First-principles data

- TaW2MoS8 [Pmm2], +1.6% uniaxial strain along [100]: PBE+D3(BJ) lattice constant a 3.243 Å, lattice parameter b 11.96 Å, cell parameter along the c axis 5.515 Å, D<sub>calc</sub> 6.993 g/cm^3, mean NN distance 2.413 Å, shortest W–neighbor distance in the first coordination shell 2.402 Å
- B2 TaRu: DFT (PBE) density of states within about 0.2 eV of the Fermi energy 1.511 states/eV per atom, mean Fermi velocity ⟨v<sub>F</sub>⟩ 3.269 10⁵ m/s
- NbTe<sub>4</sub> [P4/mcc]: DFT (r2SCAN) stiffness matrix element C44 14.98 GPa, VRH Poisson's ratio 0.240, longitudinal acoustic velocity (polycrystalline average) 3.249 km/s, polycrystalline shear wave velocity 1.900 km/s, elastic-constant Debye temperature T<sub>D</sub> 201.7 K
- beta-Sn<sub>3</sub>N<sub>4</sub>, P63 starting geometry: HSEsol calculated bandgap energy 1.30 eV; vs lab value: Sn3N4 (γ, spinel, Fd-3m): band gap = 1.6 eV (direct, approximate)
- Li<sub>2</sub>PbGeSe<sub>4</sub> [I-4]: RPBE calculated bandgap energy 0.79 eV
- ZrNiGe<sub>2</sub> [Pmn2<sub>1</sub>], (001) biaxial strain, ε = +0.5%: PET-OMAD-S (machine-learned potential) strain-induced change in total energy 0.634 meV atom⁻¹, mean in-plane stress (negative in compression) 1.283 GPa
- SrTiO<sub>3</sub> [R3m]: AM05 calculated bandgap energy 1.91 eV; vs lab value: SrTiO3 (Pm-3m): band gap = 3.2 eV (298 K)
- Nb<sub>2</sub>ZrCN<sub>2</sub> [I4/mmm], using the Hf<sub>2</sub>ZrCN<sub>2</sub> cell parameters: DFT (PBEsol) c-axis resistivity scaling figure of merit (ρ<sub>0λ</sub>) 23.69 10⁻¹⁶ Ω m²
- YTaO<sub>4</sub> [C2/m], -3% [100] uniaxial strain: DFT (PBE) maximum distance from Ta to its first-shell neighbors 2.269 Å, mean transverse strain ε<sub>trans</sub> 0.950 %
- CaZrPd<sub>6</sub>B [P4mm]: WC (remark: doubtful) density of states within about 0.2 eV of the Fermi energy 0.297 states/eV per atom
- rock-salt RbCl: DFT (PBEsol) directionally averaged hole effective mass (harmonic mean) 1.632 m_e
- rock-salt NiO: DFT (LDA) (remark: doubtful) mean atomic volume 8.3 Å3/atom; vs lab value: volume = 9.12 Å³/atom (diffraction)